{"formula": "Zn3MnTe4", "sg": "P-43m, #215", "xc": "r2SCAN+rVV10", "ΔHf [eV per atom]": -0.53}
{"formula": "K2PtBi2", "sg": "Cmcm, #63", "xc": "r2SCAN+rVV10", "bulk modulus K [GPa]": 19}
{"formula": "AlVMo2O6", "sg": "R32, #155", "xc": "DFT (r2SCAN)", "ΔHf [eV per atom]": -2.39}
{"formula": "LaAuSn", "sg": "P-62m, #189", "xc": "DFT (r2SCAN)", "magnetic moment per atom [μB per atom]": 0.00}
{"formula": "LiAl(SO4)2", "sg": "P3", "xc": "DFT (r2SCAN)", "ΔHf [eV per atom]": -1.89}
{"formula": "BiScSe3", "sg": "Pnma, #62", "xc": "r2SCAN+rVV10", "G [GPa]": 20, "elastic modulus (E) [GPa]": 51}
{"formula": "HfNiGe", "sg": "P63mc, #186", "xc": "DFT (r2SCAN)", "average volume per atom [Å³ per atom]": 15.5}
{"formula": "KTl2ScF6", "sg": "I4/m, #87", "xc": "DFT (r2SCAN)", "ΔHf [eV per atom]": -3.10}
{"formula": "RbReO4", "sg": "I41/a", "xc": "r2SCAN with spin-orbit coupling", "valence-band-edge spin splitting calculated with r²SCAN [meV]": 0.000, "r2SCAN-calculated Rashba SOC parameter α of the VB edge [eV Å]": 0.00, "CB-edge spin splitting Δc from r2SCAN [meV]": 0.000, "Rashba parameter at the conduction band minimum (r2SCAN) [eV Å]": 0.00, "ΔE_valley (VBM, r2SCAN) [meV]": 0.000}
{"formula": "MnNi4Ga", "sg": "Cmcm, #63", "xc": "DFT (r2SCAN)", "ΔHf [eV per atom]": -0.27}
{"formula": "BaYMn2O6", "sg": "Pmma, #51", "xc": "DFT (PBE)", "D_calc [g/cm³]": 6.16, "decomposition energy ΔEd (compound minus competing phases) [meV per atom]": 92, "cohesive energy per atom [eV per atom]": 5.66, "DOS at the Fermi level [per eV per atom]": 0.12}
{"formula": "NaPb2IO6", "sg": "Fm-3m, #225", "xc": "DFT (r2SCAN)", "average volume per atom [Å³ per atom]": 13.6}
{"formula": "Cs2NbOCl4F", "sg": "I4mm", "xc": "r2SCANh", "magnetic moment per atom [μB per atom]": 0.00}
{"formula": "ZrCoPb", "sg": "P-62m", "xc": "DFT (r2SCAN)", "ΔHf [eV per atom]": -0.15}
{"formula": "LiMnTaO4", "sg": "Imma, #74", "xc": "r2SCAN+U", "D_calc [g/cm³]": 6.28, "decomposition energy ΔEd (compound minus competing phases) [meV per atom]": 80}
{"formula": "SrZn2OS2", "sg": "Pmn21, #31", "xc": "DFT (PBE)", "average volume per atom [Å³ per atom]": 20.1}
{"formula": "CaOsBH", "sg": "P4/nmm, #129", "xc": "DFT (r2SCAN)", "ΔHf [eV per atom]": -0.45}
{"formula": "beta-InSe", "sg": "P63/mmc", "xc": "rev-vdW-DF2", "D_calc [g/cm³]": 5.36, "decomposition energy ΔEd (compound minus competing phases) [meV per atom]": -20, "experimental value": "density 5.55 g/cm³ (hexagonal)"}
{"formula": "SrPtAs", "sg": "P63/mmc, #194", "xc": "DFT (r2SCAN)", "magnetic moment per atom [μB per atom]": 0.00}
{"formula": "MgFeNi6H2", "sg": "Fm-3m, #225", "xc": "DFT (r2SCAN)", "ΔHf [eV per atom]": -0.09}
{"formula": "CsCoO2", "sg": "Pna21, #33", "case": "transition: Néel", "xc": "r2SCAN linear response", "linear-response MFA antiferromagnetic transition temperature T_N [K]": 934, "θCW (linear response) [K]": -808, "magnon bandwidth from linear-response theory [meV]": 142, "spin-wave velocity (linear response) [km s⁻¹]": 45.9}
{"formula": "sodium tetrafluoroscandate (NaScF4)", "sg": "P3, #143", "xc": "DFT (r2SCAN)", "average volume per atom [Å³ per atom]": 10.5, "experimental value": "NaScF4 (P31): volume 12.50 Å³/atom (293 K, diffraction)"}
{"formula": "Ta3Ni4Ru2Ga3", "sg": "I4/mmm, #139", "xc": "DFT (r2SCAN)", "average volume per atom [Å³ per atom]": 13.6}
{"formula": "NpRh3", "sg": "Pm-3m, #221", "xc": "DFT (PBE)", "D_calc [g/cm³]": 13.95, "decomposition energy ΔEd (compound minus competing phases) [meV per atom]": -132, "cohesive energy per atom [eV per atom]": 5.99, "DOS at the Fermi level [per eV per atom]": 2.76}
{"formula": "MnCrGeO6", "sg": "C2/m", "xc": "r2SCAN+U", "ΔHf [eV per atom]": -1.93}
{"formula": "Mn7ThO12", "sg": "Pm, #6", "xc": "DFT (r2SCAN)", "average volume per atom [Å³ per atom]": 10.4}
{"formula": "KSb2F7", "sg": "C2/m, #12", "xc": "DFT (r2SCAN)", "average volume per atom [Å³ per atom]": 16.6, "experimental value": "KSb2F7 (P21/c): volume 16.87 Å³/atom (diffraction)"}
{"formula": "Cs2SnI3Br3", "sg": "Pmn21, #31", "xc": "hybrid DFT (HSE06)", "calculated electronic band gap [eV]": 1.32, "experimental value": "Cs2SnI3Br3 (cubic, Fm-3m): band gap 1.43 eV"}
{"formula": "EuPb3", "sg": "Pm-3m", "xc": "r2SCAN+rVV10", "average volume per atom [Å³ per atom]": 29.2, "experimental value": "volume 29.74 Å³/atom (diffraction)"}
{"formula": "magnesium metaborate (MgB2O4)", "sg": "I-4, #82", "xc": "hybrid DFT (HSE06)", "calculated smallest valence-to-conduction band separation at the same k-point [eV]": 8.90, "D_calc [g/cm³]": 3.16}
{"formula": "tungsten(IV) selenide (WSe2)", "sg": "P63/mmc, #194", "xc": "r2SCAN+D4", "D_calc [g/cm³]": 8.70, "decomposition energy ΔEd (compound minus competing phases) [meV per atom]": 12, "experimental value": "WSe2 (hexagonal, P63/mmc): density 9.2 g/cm³ (298 K)"}
{"formula": "CsDyCdSe3", "sg": "Cmcm, #63", "xc": "DFT (r2SCAN)", "average volume per atom [Å³ per atom]": 32.0, "experimental value": "volume 31.00 Å³/atom (153 K, diffraction)"}